Simulation summary

Ge3Si (space group P-4m2); PET-OMat-S (machine-learned potential); volume per atom: 22.9 Å^3/atom
antifluorite magnesium silicide; PBE; volume per atom: 21.4 Å^3/atom [measured: volume = 21.22 Å³/atom (diffraction)]
Pb2BiVO6 (space group P4/mmm), at 4 GPa; PET-OMat-S (machine-learned potential) (remark: not the ground state); volume per atom: 14.3 Å^3/atom [measured: Pb2BiVO6 (Pc) at ambient pressure: volume = 16.36 Å³/atom (diffraction)]
wurtzite magnesium oxide; PBEsol; volume per atom: 11.8 Å^3/atom [measured: MgO (Fm-3m): volume = 9.31 Å³/atom (296 K, diffraction)]